tetragonal LaMnAl₆ (space group P4/mmm, #123), spins ferromagnetic by PBEsol+SOC → total magnetic moment per atom 0.33 μB/atom
orthorhombic copper indium telluride (CuInTe₂) (space group Pmn2₁, #31), -1.5% biaxial strain in the (001) plane by HISS → volume 29.9 Å³/atom; vs observed: unstrained CuInTe2 (I-42d): volume 29.33 Å³/atom (diffraction)
SrCuGe3 (space group I4mm) by HSE06 → bulk modulus 67 GPa
In2Al3N4P (space group I-4m2), on the lattice of Ga2Al3N4P by PBEsol → mean density of states in a window of roughly ±0.2 eV centred on EF 0.057 states/eV per atom
trigonal InB₅PSb₅ (space group P3m1, #156) by PET-OMat-S (machine-learned potential) → lowest zone-centre optic mode frequency (negative when imaginary) 23.15 cm^-1
Hg2ZnSe2Te (space group I-4m2) by PBEsol (remark: doubtful) → volume 28.3 Å³/atom
Ti3NbZn8 (space group P3m1) by r²SCAN → volume 14.8 Å³/atom
monoclinic MnFe₂PtNi₂ (space group C2/m, #12) by PBEsol → total magnetic moment per atom 1.63 μB/atom
hexagonal WTiS₂Se₂ (space group P6̄m2, #187), +2.4% biaxial strain in the (0001) plane by GFN1-xTB (tight binding) (remark: doubtful: it relaxed to a cell whose proportions differ from the given one's by over 8%) → mean density of states in a window of roughly ±0.2 eV centred on EF 0.829 states/eV per atom, ΔE vs. the undeformed cell 11.26 meV per atom, ⟨σ∥⟩ (tension positive) 4.068 GPa
Sr2HfSnO6 (space group P4/mmm) by HSE06 → calculated bandgap energy 4.38 eV
Ti2Ni4ZnAl (space group P-3m1), -1.2% uniaxial strain along [1-100] by r²SCAN → mean density of states in a window of roughly ±0.2 eV centred on EF 0.751 states/eV per atom, ΔE vs. the undeformed cell 1.110 meV per atom, uniaxial stress σ (positive in tension) -2.237 GPa
cubic Ba₂MnTeO₆ (space group Fm3̄m, #225) by PET-OMat-S (machine-learned potential) → longitudinal acoustic velocity (polycrystalline average) 5.516 km/s, transverse wave speed cT in a polycrystalline solid 3.069 km/s, ΘD (elastic) 417.4 K
rhombohedral LaNiO₃ (space group R3̄c, #167), +1.2% uniaxial strain along [1-100] by PBEsol (remark: doubtful: the average over energy may be far from the value at the Fermi level itself, and can even change the other way) → mean density of states in a window of roughly ±0.2 eV centred on EF 0.352 states/eV per atom
trigonal ZrMo₃Se₂Te₆ (space group P3m1, #156) by HSE06 → mean density of states in a window of roughly ±0.4 eV centred on EF 0.139 states/eV per atom
trigonal Cd₃SeTe₂ (space group P3̄m1, #164) by PBEsol → formation enthalpy -0.32 eV atom⁻¹
α-chromium metal, +1% biaxial strain in the (001) plane, other dimensions held by MEAM (force field) → ΔE vs. the undeformed cell 3.315 meV per atom, ⟨σ∥⟩ (tension positive) 4.338 GPa